C7H7FN2S [P-1], at 2 gigapascals by rVV10 → cell volume per atom 9.2 Å³/atom
HfTi2Al2N5 [R-3m] by DFT-HSE06 → cell volume per atom 9.4 Å³/atom
Hf3Zr3FeSb2 [P-62m] by PET-OMat-S (machine-learned potential) → cell volume per atom 21.0 Å³/atom
CoNi5 [P-62m] by DFT-PBEsol → cell volume per atom 10.4 Å³/atom
Ga4N2PSb [R3m] by rev-vdW-DF2 → cell volume per atom 17.4 Å³/atom
Pt2AuSn4 [R-3m], +2% equibiaxial strain in (0001) by PET-OMat-S (machine-learned potential) → cell volume per atom 23.4 Å³/atom
CoNi2In4 [R-3m] by DFT-r2SCAN → cell volume per atom 18.8 Å³/atom
LiNbPt2 [P4/mmm] by SCAN+rVV10 → cell volume per atom 13.9 Å³/atom
rock salt SnS [Fm-3m] by vdW-DF2 → cell volume per atom 27.7 Å³/atom; vs measured: volume = 24.39 Å³/atom (diffraction)
ZrCo2Al [Pm-3m] by EAM (force field) → cell volume per atom 14.9 Å³/atom
CaMgPH [R-3m], +2% equibiaxial strain in (0001) by DFT-HSE06 → cell volume per atom 19.0 Å³/atom
Sc8SeS5Te6 [Pm] by rev-vdW-DF2 → cell volume per atom 24.4 Å³/atom
Kr [Fm-3m], +2% equibiaxial strain in (111) by HSE06+D3 → cell volume per atom 56.2 Å³/atom
α-KrF2, at 1 gigapascals by r2SCAN+D3(BJ) → cell volume per atom 17.2 Å³/atom
CS2 [P42/mnm], +1.5% biaxial strain in the (001) plane by r2SCAN+rVV10 → cell volume per atom 26.5 Å³/atom
Mn4Ni5 [I4/mmm], -1.5% equibiaxial strain in (001) by DFT-r2SCAN (remark: not the ground state; doubtful) → cell volume per atom 12.1 Å³/atom
ZnCd3S4 [I-42m] by DFT-r2SCAN → cell volume per atom 23.8 Å³/atom
HfPd2In [P4/mmm], +0.75% uniaxial strain along [100] by PET-OMat-S (machine-learned potential) → cell volume per atom 18.5 Å³/atom
Nd2MnRePb2 [P-4m2] by PET-OMat-S (machine-learned potential) → cell volume per atom 25.3 Å³/atom
Ti6Co5Cu [Immm] by EAM (force field) → cell volume per atom 14.3 Å³/atom
HfTiVTa2C5 [Pm], +1.6% equibiaxial strain in (001) by DFT-r2SCAN → cell volume per atom 11.0 Å³/atom
3R graphite (C), +0.5% uniaxial deformation along [11-20] by DFT (LDA) → cell volume per atom 8.4 Å³/atom; vs measured: unstrained C (R-3m): volume = 8.74 Å³/atom (diffraction)
CO2-III [Cmce], at 2 GPa by rev-vdW-DF2 → cell volume per atom 12.4 Å³/atom; vs measured: CO2 (Pa-3) at ambient pressure: volume = 14.82 Å³/atom (150 K, diffraction)
Ge5Si5C2 [Cm], +2.4% uniaxial deformation along [010] by DFT-PBEsol → cell volume per atom 17.7 Å³/atom